Computed values

Formula  Space group  System  experimental value  Method  Remark  CBM effective mass [m0]
N₃Cl  Cmc2₁, #36  -  -  r²SCAN+D3(BJ)  -  1.56
C₁₂H₃₂N₂O₉  C2, #5  -  -  HSE06+D3(BJ)  -  1.70
wurtzite InP  P63mc  +0.75% shear strain between [0001] and [1-100]  InP (P63mc): electron mass 0.078 m_e (nanostructure, along c, magneto-photoluminescence up to 29 T)  optB86b-vdW  -  0.05
CdMg₃S₃Se  Amm2, #38  -  -  DFT-PBEsol  -  0.20
Cs₂SrCdSb₂ (cesium strontium cadmium antimonide)  P4̄m2, #115  -  -  DFT-HSE06  -  0.15
KAg₃ZrSe₂S₂  Cmm2, #35  -  -  DFT-r2SCAN  -  0.30
Mg3HgZnS5  R3m  -  -  DFT-PBEsol  -  0.18
C₁₀H₁₀I₂CdN₆O₂  P1̄, #2  -  -  vdW-DF2  doubtful  4.52
NaAgI₆ (sodium silver iodide)  P1̄, #2  -  -  GLLB-SC  -  1.07
YAuO2  P63/mmc  -3% uniaxial strain along [11-20]  -  SCAN  -  0.43
Mo₄SSe₃Te₄  Cm, #8  -  -  DFT (LDA)  -  0.56
SrNiF₆ (strontium nickel fluoride)  R3̄, #148  -  -  DFT-PBEsol  -  3.87
CH₄N₂O  Pnma, #62  -  -  r²SCAN+D3(BJ)  doubtful  0.93
LiCd2AlSe4  I-4  -  -  rSCAN  -  0.19
PbFCl-type BaFBr  -  -  -  WC  -  0.51
BaPbCu2Se2F2  P4mm  -  -  DFT-r2SCAN  -  0.27